Calculated properties

Within GGA-PBEsol, TaNb3O8 (C2/m) (at 5 GPa) is found to have a cell volume per atom of 11.4 Å3/atom.
Within LAK, zinc-blende GaSb (F-43m) is found to have a cell volume per atom of 30.6 Å3/atom.
A nanosheet of HfZrS4 (in-plane strain: +1.5%, biaxial) was studied in GGA-PBE, where its CBM depth below vacuum equals 5.35 eV.
Pt4GeSi (P-6m2) (at 2.5 GPa) was studied in AM05, where its electronic DOS in a window of about ±0.2 eV centered on the Fermi energy equals 0.461 states/eV per atom.
GaGe (F-43m) was studied in GGA-PBE, where its cell volume per atom equals 24.6 Å3/atom.
Ta2CN (C2/m) was studied in DFT-LDA, where its ΔEf equals -1.17 eV/atom.
Within HSE06@PBE, a nanosheet of Mo3SSe3Te2 (in-plane strain: +1%, biaxial) (remark: doubtful) is found to have an ionisation energy of 5.38 eV.
MgSi2 (R-3m) (+1.6% uniaxial strain along [0001], other dimensions held) was studied in GGA-PBE, where its electronic DOS in a window of about ±0.2 eV centered on the Fermi energy equals 0.270 states/eV per atom and its average band velocity magnitude at EF equals 7.912 10⁵ m/s.
Within PBE+D3(BJ), Ga3AlP2As2 (Cm) (-0.75% uniaxial deformation along [001]) is found to have an energy relative to the unstrained structure of 0.446 meV atom⁻¹ and a uniaxial tensile stress (negative in compression) of -0.878 GPa.
Within SevenNet-l3i5 (machine-learned potential), AuBiSe4 (P2/m) (remark: without LO-TO splitting) is found to have a highest Γ-point phonon frequency of 246 cm-1.
Within PET-OMAD-S+D3(BJ) (machine-learned potential), GaAl2As3 (P3m1) (-0.8% uniaxial strain along [1-100]) is found to have an energy relative to the unstrained structure of 0.454 meV atom⁻¹ and a uniaxial tensile stress (negative in compression) of -0.801 GPa.
NiPt (R-3m) was studied in GGA-PBE, where its cell volume per atom equals 13.6 Å3/atom.
Within RPBE, ZrSiC2 (P3m1) is found to have a directionally averaged hole effective mass (harmonic mean) of 0.788 m₀.
Within GGA-PBE, NaLiC2 (C2/c) ((001) in-plane biaxial strain of -0.75%) is found to have an energy relative to the unstrained structure of 0.386 meV atom⁻¹ and a half-trace of the in-plane stress tensor (compression negative) of -0.444 GPa.
Within GGA-PBE, RbCuInN2 (P-4m2) is found to have a density ρ of 4.755 g/cm³, an average nearest-neighbor distance ⟨dNN⟩ of 2.354 Å, an a of 3.982 Å, a lattice parameter c of 6.427 Å and an average of the 4 shortest interatomic distances from the In site of 2.175 Å.
Cu3PSb (P-6m2) was studied in PET-OMat-S (machine-learned potential), where its cell volume per atom equals 19.0 Å3/atom.
Within GGA-PBE, MnFePt (P3m1) (remark: not the ground state) is found to have a net spin moment of 2.25 Bohr magnetons per atom.
Ga2NBr (P-6m2) was studied in rVV10, where its CBM effective mass equals 0.82 m₀.
Pb3SnTi2O9 (Pmm2) (+3.6% biaxial strain in the (010) plane, other dimensions held) was studied in PET-OMat-S (machine-learned potential), where its energy relative to the unstrained structure equals 15.96 meV atom⁻¹ and its half-trace of the in-plane stress tensor (compression negative) equals 4.362 GPa.
A nanosheet of MoS2 (in-plane uniaxial ε = +1.6%, ⊥ shortest lattice translation, other dimensions kept constant) was studied in HSE06@PBE, where its ionisation energy equals 6.12 eV.
MgCdZn2S4 (P3m1) was studied in HSE06@PBE, where its computed band gap Eg equals 2.90 eV.
GeSi3 (C2) was studied in revTPSS (remark: doubtful: the gap is so narrow that the bands may be crossed or inverted), where its computed band gap Eg equals 0.08 eV.
A nanosheet of AlN was studied in PBE0@PBE, where its ionisation energy equals 6.61 eV.
NaCrGa4O8 (Pmna) was studied in r²SCAN, where its largest atomic spin magnetic moment equals 2.880 μ_B.
Within GGA-PBEsol, Co5Pd (R32) is found to have an a of 4.366 Å, a lattice parameter c of 12.15 Å, a density ρ of 9.960 g/cm³, an average nearest-neighbor distance ⟨dNN⟩ of 2.477 Å, a shortest Co nearest-neighbour distance of 2.469 Å and a largest Co–ligand distance in the first coordination shell of 2.546 Å.
Nb2AsP (Pc) (+1.5% uniaxial strain along [001]) was studied in GGA-PBEsol, where its largest P–ligand distance in the first coordination shell equals 2.582 Å and its mean ε_trans equals -0.376 %.
Mo2SeTe3 (P-6m2) (P3m1 ordering, 15% unlike pairs) was studied in rev-vdW-DF2, where its cell volume per atom equals 24.3 Å3/atom.
hexagonal TiB2 was studied in optB88-vdW, where its cell volume per atom equals 8.6 Å3/atom. In experiments on it, the volume is 8.59 Å³/atom (diffraction).
CsLaMoO5 (P4/nmm) (under 6 GPa pressure) was studied in GGA-PBEsol (remark: doubtful), where its CBM effective mass equals 5.00 m₀.
A nanosheet of Ga2SeS was studied in GGA-PBE, where its ΔEf equals -0.62 eV/atom.
Within PET-OMat-S (machine-learned potential), Cu2ZnPbS4 (Pmn2_1) (remark: without LO-TO splitting) is found to have a highest Γ-point phonon frequency of 301 cm-1.
Within GGA-PBEsol, Hg2SSe (P-4m2) is found to have a ΔEf of -0.18 eV/atom.